DFT results

Calculations on SnBiSe₃ (tin bismuth selenide) [No. 148] (+0.8% biaxial strain in the (0001) plane) with HSE06+D3 yield a volume of 30.2 A^3/atom.
As measured, C14H8Se2 (P21/c) has a volume of 12.07 Å³/atom (298 K, diffraction). With PET-OMAD-S+D3(BJ) (machine-learned potential), we obtain for C₁₄H₈Se₂ [No. 14] a volume of 10.9 A^3/atom.
Calculations on RuWMoO₈ (ruthenium tungsten molybdenum oxide) [No. 8] with MACE-MPA-0 (machine-learned potential) yield a min. optical phonon freq. at Γ (imag. as negative) of -249.5 cm^-1.
Calculations on TiSOCl₆ [No. 2] (at 2 GPa) with PET-OMAD-S+D3(BJ) (machine-learned potential) yield a volume of 20.3 A^3/atom.
Calculations on RaCaScSbO₆ [No. 216] with hybrid DFT (HSE06) yield a computed VBM–CBM gap of 5.39 eV.
With DFT (r2SCAN), we obtain for WAlO4 [Cmmm] a density of states within about 0.4 eV of the Fermi energy of 0.166 states/eV per atom.
Calculations on Ba₃ZnO₄ (barium zinc oxide) [No. 38] with DD-r2SCANH yield a computed direct band gap of 4.058 eV.
With hybrid DFT (HSE06), we obtain for Ti₂Cr₂CN₃ [No. 35] (+1.5% uniaxial strain along [001], other dimensions held) a computed VBM–CBM gap of 0.00 eV.
With MACE-MPA-0 (machine-learned potential), we obtain for Na₃Cu₃P₂Se₂S₆ [No. 1] a volume of 21.6 A^3/atom.
Calculations on PbMn₂F₆ (lead manganese fluoride) [No. 162] with DFT (r2SCAN) yield an electron band mass of 0.65 mₑ.
Calculations on Co₂Pt₅Ni₃ intermetallic [No. 12] (+1.6% biaxial strain in the (001) plane, other dimensions held) with EAM (force field) yield an energy difference ΔE with respect to the unstrained lattice of 9.595 meV atom⁻¹ and an average in-plane stress (σxx + σyy)/2 (tensile > 0) of 7.354 GPa.
With MACE-MPA-0 (machine-learned potential), we obtain for Ga₂Te₅ (gallium telluride) [No. 12] (remark: doubtful: it relaxed to a cell whose proportions differ from the given one's by over 8%) a compression modulus of 29 GPa.
In experiments on unstrained ZnV2O4 (I41/amd), the ordered moment is 0.65 μB (for V, 1.8 K, neutron powder diffraction). Calculations on tetragonal ZnV₂O₄ (+2% biaxial strain in the (001) plane) with DFT (PBEsol) yield a density of states within about 0.4 eV of the Fermi energy of 0.668 states/eV per atom, a highest spin moment of any atom of 1.528 μ_B, an energy difference ΔE with respect to the unstrained lattice of 6.026 meV atom⁻¹ and an average in-plane stress (σxx + σyy)/2 (tensile > 0) of 4.766 GPa.
With DFT (PBEsol), we obtain for CuIn₆Sb₂ (copper indium antimonide) [No. 174] a density of states within about 0.4 eV of the Fermi energy of 0.446 states/eV per atom and a total energy with respect to the P6̄2m configuration with 50% unlike-atom pairs of 26.16 meV atom⁻¹.
With DFT (r2SCAN), we obtain for VSiC2 [R3m] an E_f of -0.04 eV per atom.
With MACE-MPA-0 (machine-learned potential), we obtain for Pb2Cd2SSe3 [Cm] a volume of 25.9 A^3/atom.
With revTPSS, we obtain for Fe3As [Pm-3n] an E_f of -0.10 eV per atom.
With r2SCAN+D3(BJ), we obtain for C3H6N8 [P-1] (at 0.5 GPa) a min. optical phonon freq. at Γ (imag. as negative) of 54.92 cm^-1.
With DFT (PBEsol), we obtain for TiTaCo₃Ir intermetallic [No. 160] an E_f of -0.36 eV per atom.
Calculations on Ni10CuPd [P-6m2] with MACE-MPA-0 (machine-learned potential) (remark: without LO-TO splitting) yield a maximum zone-center phonon frequency (no LO-TO splitting) of 280 cm^-1.
Calculations on HfPd2In [P4/mmm] (-0.75% uniaxial strain along [100]) with HSEsol yield a volume of 17.6 A^3/atom.
Calculations on ZrPd₂NiSi₄ (zirconium palladium nickel silicide) [No. 6] (+1.5% biaxial strain in the (100) plane) with DFT (PBEsol) yield a volume of 14.6 A^3/atom.
With DFT (PBEsol), we obtain for Ba₂MgSO₆ [No. 225] (on the lattice of Sr2MgSO6) an average distance from each atom to its closest neighbor of 1.918 Å and an average Ba-site bond length (12 nearest neighbors) of 2.663 Å.
With DFT (LDA), we obtain for Ba₃In₂O₆ (barium indium oxide) [No. 139] (remark: doubtful: it includes the strain energy of another functional's geometry) an E_f of -2.65 eV per atom.